Computed values

- V3PdN (No. 221): PBEsol density of states within about 0.2 eV of the Fermi level 0.956 states/eV per atom, shear modulus (Hill average) 115.9 GPa, Young's modulus (Hill average) 301.6 GPa, elastic constant C11 435.0 GPa, elastic constant C12 161.5 GPa, elastic constant C44 103.8 GPa
- PdPt2Sb2 (No. 166): r2SCAN density of states within about 0.2 eV of the Fermi level 0.356 states/eV per atom
- TaGeAs (No. 129): PBEsol density of states within about 0.2 eV of the Fermi level 0.268 states/eV per atom
- MoRu4Co3 (No. 35), at p = 3 GPa: PBEsol density of states within about 0.2 eV of the Fermi level 1.144 states/eV per atom, spin polarisation near the Fermi level 3.93 %, largest spin moment on one atom 0.525 μB
- Li8Ge (No. 139): PBEsol density of states within about 0.2 eV of the Fermi level 0.329 states/eV per atom, elastic constant C11 46.51 GPa, elastic constant C12 5.15 GPa, elastic constant C13 9.01 GPa, elastic constant C33 57.48 GPa, elastic constant C44 15.89 GPa
- FeCo2Si (P4/mmm), on the lattice of FeCo2Ga: LDA density of states within about 0.2 eV of the Fermi level 0.992 states/eV per atom, mean Fermi velocity 2.231 10⁵ m/s, spin polarisation near the Fermi level -60.10 %, largest spin moment on one atom 2.569 μB, magnetocrystalline anisotropy (positive for an easy axis) -0.032 meV/atom, magnetocrystalline anisotropy per volume (positive for an easy axis) -0.475 MJ/m³; vs experiment: unstrained FeCo2Si (L2_1 full Heusler, Fm-3m): ordered moment 2.6 μB (for Fe, 300 K, XMCD at L2)
- Ag3SCl2 (Immm): r2SCAN+rVV10 density of states within about 0.2 eV of the Fermi level 0.364 states/eV per atom
- Ca4Ni4Ga (No. 12): PBEsol density of states within about 0.2 eV of the Fermi level 0.538 states/eV per atom
- HfCuGa (No. 189): LDA (VWN) density of states within about 0.2 eV of the Fermi level 0.292 states/eV per atom
- Ti3Co2Ga3 (No. 189): vdW-DF3-opt1 density of states within about 0.2 eV of the Fermi level 0.543 states/eV per atom
- Mn2AlGa (No. 123): PBEsol density of states within about 0.2 eV of the Fermi level 0.886 states/eV per atom, mean Fermi velocity 2.563 10⁵ m/s, spin polarisation near the Fermi level -75.02 %, largest spin moment on one atom 1.818 μB, orbital moment of the most magnetic element 0.032 μB
- Pt (R-3m): HSE03+SOC density of states within about 0.2 eV of the Fermi level 1.286 states/eV per atom, mean Fermi velocity 4.359 10⁵ m/s
- La3Pt2Ge2 (No. 71): r2SCAN density of states within about 0.2 eV of the Fermi level 0.636 states/eV per atom
- BaYCu2Si2 (P-3m1): PBEsol density of states within about 0.2 eV of the Fermi level 0.444 states/eV per atom
- B2 NiMn, under biaxial strain of +1% in the (001) plane: PBEsol density of states within about 0.2 eV of the Fermi level 0.752 states/eV per atom, mean Fermi velocity 3.370 10⁵ m/s, spin polarisation near the Fermi level -63.02 %, largest spin moment on one atom 3.423 μB, magnetocrystalline anisotropy (positive for an easy axis) 0.018 meV/atom, magnetocrystalline anisotropy per volume (positive for an easy axis) 0.242 MJ/m³
- EuNiGa6 (No. 123): optPBE-vdW density of states within about 0.2 eV of the Fermi level 0.459 states/eV per atom, largest spin moment on one atom 6.544 μB